orthorhombic CsPS$_{3}$ [No. 71] was studied in DFT-LDA, where its volume equals 27.0 Å³/atom.
tetragonal Sc-Pt-Zn compound ScPt$_{2}$Zn [No. 139] (-1.5% uniaxial strain along [100]) was studied in HSE06 hybrid DFT, where its volume equals 15.6 Å³/atom.
2H-WS2 [P63/mmc] (at 1.5 GPa) was studied in GFN1-xTB (tight binding), where its volume equals 16.7 Å³/atom. Measurements on WS2 (P63/mmc) at ambient pressure find a volume of 17.68 Å³/atom (diffraction).
Within DFT-LDA, rhombohedral Ti-Nb-Ru compound Ti$_{2}$Nb$_{2}$Ru [No. 166] is found to have a volume of 15.5 Å³/atom.
Within r2SCAN meta-GGA, triclinic lithium tantalum niobium oxide (Li$_{2}$TaNb$_{5}$O$_{16}$) [No. 1] is found to have a volume of 11.5 Å³/atom.
Within r²SCAN-L, trigonal InSb$_{3}$N$_{2}$As$_{2}$ [No. 156] is found to have a volume of 26.8 Å³/atom.
monoclinic scandium indium aluminum nitride (ScInAl$_{2}$N$_{4}$) [No. 10] was studied in TM, where its volume equals 10.1 Å³/atom.
Within DFT-LDA, orthorhombic Zr-Zn-Al compound Zr$_{2}$ZnAl [No. 47] is found to have a volume of 17.7 Å³/atom.
Ba2SrPbPt2O6 [Cm] (-0.8% biaxial strain in the (010) plane) was studied in SevenNet-l3i5 (machine-learned potential), where its volume equals 17.0 Å³/atom.
Within HSE06 hybrid DFT, Ti6Ga2O [P-3m1] is found to have a volume of 14.6 Å³/atom.
Within optPBE-vdW, monoclinic Lu$_{3}$Bi$_{2}$SbO$_{6}$ [No. 12] is found to have a volume of 17.9 Å³/atom.
monoclinic Li$_{2}$SiTe$_{3}$ [No. 9] was studied in SevenNet-l3i5 (machine-learned potential), where its volume equals 29.6 Å³/atom.
trigonal VTiSiC$_{3}$ [No. 156] was studied in vdW-DF2, where its volume equals 12.3 Å³/atom.
Within r²SCAN+D3(BJ)-ATM, triclinic Na$_{3}$InI$_{3}$Cl$_{3}$ [No. 1] is found to have a volume of 30.6 Å³/atom.
trigonal HfMoS$_{3}$Te [No. 156] (at 4 GPa) was studied in r²SCAN+D3(BJ), where its volume equals 19.7 Å³/atom.
monoclinic Hf-Ta-Pt compound HfTaPt$_{10}$ [No. 12] (-3% biaxial strain in the (001) plane) was studied in r2SCAN meta-GGA, where its volume equals 15.3 Å³/atom.
Within optB86b-vdW, Sn2SSeTe2 [P3m1] (+1% biaxial strain in the (0001) plane) is found to have a volume of 27.4 Å³/atom.
Within DFT-LDA, rhombohedral B$_{2}$PSb [No. 160] (+1.5% uniaxial strain along [0001]) is found to have a volume of 14.8 Å³/atom.
FeSi-type RuSi [P213] was studied in PET-MAD-S 1.6 (machine-learned potential), where its volume equals 13.1 Å³/atom.
tetragonal AgSbSn [No. 107] was studied in DFT-LDA, where its volume equals 22.7 Å³/atom.
tetragonal Pt-Au-Zn compound Pt$_{2}$AuZn$_{3}$ [No. 123] (at 4.5 GPa) was studied in DFT (PBEsol), where its volume equals 14.1 Å³/atom.
hexagonal yttrium cobalt boride (YCo$_{3}$B$_{2}$) [No. 191] (at 15 GPa) was studied in HSEsol, where its volume equals 9.7 Å³/atom. When YCo3B2 (P6/mmm) at ambient pressure is measured, the volume is 11.11 Å³/atom (diffraction).
Within rMS-RPBEl, tetragonal potassium ytterbium chloride (K$_{2}$YbCl$_{4}$) [No. 139] is found to have a volume of 34.2 Å³/atom.
tetragonal LaAg$_{2}$GeSi [No. 107] was studied in r²SCAN-L, where its volume equals 20.5 Å³/atom.
monoclinic rubidium lithium lead oxide (Rb$_{2}$Li$_{2}$PbO$_{4}$) [No. 12] was studied in r2SCAN meta-GGA, where its volume equals 14.4 Å³/atom.
tetragonal Cs$_{2}$SeI$_{4}$ [No. 139] (+2.4% biaxial strain in the (001) plane) was studied in WC, where its volume equals 51.3 Å³/atom.
Within r2SCAN meta-GGA, karelianite (vanadium trioxide) (-2.4% biaxial strain in the (10-10) plane) is found to have a volume of 9.8 Å³/atom. In experiments on unstrained V2O3 (R-3c), the volume is 9.86 Å³/atom (diffraction).
Within AFQMC, cubic cesium potassium phosphide (CsK$_{2}$P) [No. 225] is found to have a volume of 32.7 Å³/atom.
2H-tin(IV) sulfide (+1.6% uniaxial strain along [11-20]) was studied in vdW-DF2, where its volume equals 26.1 Å³/atom.
Within WC, tetragonal Li$_{7}$O$_{2}$Cl$_{3}$ [No. 139] is found to have a volume of 12.6 Å³/atom.
triclinic gold gallium telluride (AuGaTe$_{2}$) [No. 1] was studied in rVV10, where its volume equals 29.1 Å³/atom.
MgCoGe [P4/nmm] (+1.5% biaxial strain in the (001) plane) was studied in r2SCAN meta-GGA, where its volume equals 15.4 Å³/atom.